Computed values

## C54-titanium disilicide, at 7.5 GPa
r2SCAN meta-GGA results
volume per atom: 13.4 A^3/atom
observed: TiSi2 (Fddd) at ambient pressure: volume = 14.14 Å³/atom (diffraction)

## SnCd4S6 (space group Cc)
PET-OMat-S+D3(BJ) (machine-learned potential) results
volume per atom: 24.4 A^3/atom

## ordered Sn0.5Si0.5O2 (space group Cmmm)
r2SCAN meta-GGA results
volume per atom: 9.9 A^3/atom

## Sn3Cu2Ni6Pd (space group P-3m1), at 1.5 GPa
r2SCAN meta-GGA results
volume per atom: 13.1 A^3/atom

## rock-salt neodymium monosulfide, uniaxially strained by -1.2% along [001]
PBEsol+U results
remark: doubtful: the cell isn't fully relaxed
volume per atom: 22.6 A^3/atom
observed: unstrained NdS (Fm-3m): volume = 23.03 Å³/atom (diffraction)

## In3AlN4 (space group P3m1)
DFT-LDA results
volume per atom: 14.0 A^3/atom

## AlGaScN3 (space group I4mm), -2% equibiaxial strain in (001)
DFT-LDA results
volume per atom: 9.3 A^3/atom

## ordered Si2.5Ge0.5N4 (space group Pm), uniaxially strained by -3% along [100]
GFN1-xTB (tight binding) results
volume per atom: 11.4 A^3/atom

## body-centered tetragonal zinc oxide, uniaxially strained by +2% along [001]
RPBE results
volume per atom: 13.5 A^3/atom
observed: unstrained ZnO (P63mc): volume = 11.90 Å³/atom (293 K, diffraction)

## CaNTe3 (space group R-3)
PBE+D3(BJ) results
volume per atom: 27.7 A^3/atom

## GaScO3 (space group P6_3/mmc)
vdW-DF2 results
volume per atom: 12.0 A^3/atom

## Si7Ge3Sn4 (space group Imm2), uniaxially strained by +1% along [010]
r2SCAN meta-GGA results
volume per atom: 24.6 A^3/atom